DFT results

Crystal	Symmetry	Case	Theory	Remark	Result	expt.
ilmenite-type ZnGeO3	R-3	-0.75% isotropic strain within the (11-20) plane	r2SCAN	-	median photon energy hν for optical transitions 10.78 eV; strain energy per atom 1.358 meV atom⁻¹; mean biaxial stress (tension positive) -2.702 GPa	-
Ti2AuNiCu2In2	P-4m2	-	HSE06	-	min. optical phonon freq. at Γ (imag. as negative) 40.61 cm⁻¹	-
MgRhCo2C	P4/mmm	-	rSCAN	doubtful	average volume per atom 11.6 A^3/atom	-
cadmium hafnium titanium oxide Cd2HfTiO6	R3	-1.5% uniaxial strain parallel to [0001]	HSE06	-	electron effective mass 0.77 m0	-
Ti5NbC3	P31m	-	PBEsol	-	min. optical phonon freq. at Γ (imag. as negative) 206.0 cm⁻¹	-
BaSr2RuSb2O6	P3m1	+3% isotropic strain within the (0001) plane	r2SCAN	-	out-of-plane strain ε⊥ for the (0001) orientation -1.407 %	-
HfTa3V4 intermetallic	P4/mmm	cell parameters taken from HfTa3Mo4	r2SCAN	-	D(E) averaged from about 0.2 eV below to about 0.2 eV above EF 1.760 states/eV per atom	-
MnGeO3 ilmenite	-	-1.5% isotropic strain within the (0001) plane	rigid-ion Morse (force field)	-	strain energy per atom 6.498 meV atom⁻¹; mean biaxial stress (tension positive) -6.715 GPa	-
NiGe	C2/m	+1% biaxial strain in the (001) plane	HSE06	-	D(E) averaged from about 0.2 eV below to about 0.2 eV above EF 0.244 states/eV per atom; strain energy per atom 2.242 meV atom⁻¹; mean biaxial stress (tension positive) 2.774 GPa	-
ruthenium iron phosphide RuFeP4	P2/m	-1% isotropic strain within the (001) plane	r2SCAN	-	hole effective mass (harmonic mean over directions) 0.357 m0; strain energy per atom 4.364 meV atom⁻¹; mean biaxial stress (tension positive) -5.034 GPa	-
K4LiCuAsBi	Cm	-	HSE06	-	calculated min. direct gap 1.539 eV	-
WIr5 intermetallic	Amm2	-2.4% isotropic strain within the (100) plane	PBEsol	-	D(E) averaged from about 0.2 eV below to about 0.2 eV above EF 0.793 states/eV per atom; strain energy per atom 41.63 meV atom⁻¹; mean biaxial stress (tension positive) -20.36 GPa	-
Sc2Au2Zn3	C2/m	-2.4% biaxial strain in the (100) plane	r2SCAN	-	average volume per atom 17.3 A^3/atom	-
hexagonal WO3	P6/mmm	-1% isotropic strain within the (11-20) plane	LAK	doubtful	hole effective mass (harmonic mean over directions) 1.799 m0	-
CSe2	Pa-3	0.5 GPa	HSE06	-	calculated band gap 3.06 eV	-
FeNi5Pd	Imm2	-	PBEsol	-	average volume per atom 11.2 A^3/atom	-
FeIrPdGa intermetallic	F-43m	-	r²SCAN+rVV10	-	E_f -0.35 eV atom⁻¹	-
Cu2Al5	I4/mmm	-2.25% biaxial strain in the (100) plane, other dimensions held	v2-sregTM	-	D(E) averaged from about 0.2 eV below to about 0.2 eV above EF 0.351 states/eV per atom	-
V2TaIr9 intermetallic	P4/mmm	-	HSE06	-	D(E) averaged from about 0.4 eV below to about 0.4 eV above EF 0.315 states/eV per atom	-
CaAuAs	P-6m2	-	r2SCAN	-	average volume per atom 22.8 A^3/atom	-
Z-phase NbCrN	-	+1% uniaxial strain parallel to [110]	r2SCAN	-	lattice parameter a 3.019 angstrom; cell length c 7.342 angstrom; ρ 7.887 g/cm^3; mean distance to the closest neighbouring atom 2.075 angstrom; distance from niobium to the closest atom in its first coordination shell 2.143 angstrom; largest Nb–ligand distance in the first coordination shell 2.319 angstrom	unstrained NbCrN (P4/nmm): a = 3.029, c = 7.36 Å (powder X-ray diffraction)
C13H11Br2N2Sb	Cm	at 2 GPa	HSE06	-	calculated band gap 2.86 eV	-
TiGeSe	P4/nmm	-0.5% uniaxial strain along [100]	BEEF-vdW	-	average volume per atom 17.4 A^3/atom	-
hafnium aluminum tantalum carbide HfAl2Ta6C6	Immm	-	r2SCAN	-	E_f -0.43 eV atom⁻¹	-
ordered Mg0.5Zn0.5S	P1	ordered Cm structure	HSE06	-	average volume per atom 21.2 A^3/atom	-
Rh5Ni intermetallic	P4/mmm	-	PET-OMat-S (machine-learned potential)	without LO-TO splitting	top zone-centre optical mode 244 cm⁻¹	-
La4Tl3 intermetallic	R-3	-	HSE06	-	average volume per atom 32.3 A^3/atom	-
CsCl-type RhIn	Pm-3m	-	HSE06	-	D(E) averaged from about 0.2 eV below to about 0.2 eV above EF 0.342 states/eV per atom; avg. Fermi velocity vF 7.757 10⁵ m/s	-
Mo2Ru3 intermetallic	P3m1	4 GPa	LDA	-	D(E) averaged from about 0.2 eV below to about 0.2 eV above EF 0.913 states/eV per atom	-
HoFe3Cu2	P6/mmm	-	BEEF-vdW	-	average volume per atom 15.1 A^3/atom	-
Au5Sn	R32	-	TPSS	-	D(E) averaged from about 0.2 eV below to about 0.2 eV above EF 0.278 states/eV per atom	-
calcium telluride CaTe	Pm-3m	0.5 GPa	LDA	-	average volume per atom 27.4 A^3/atom	CaTe (Fm-3m) at ambient pressure: volume 31.93 Å³/atom (diffraction)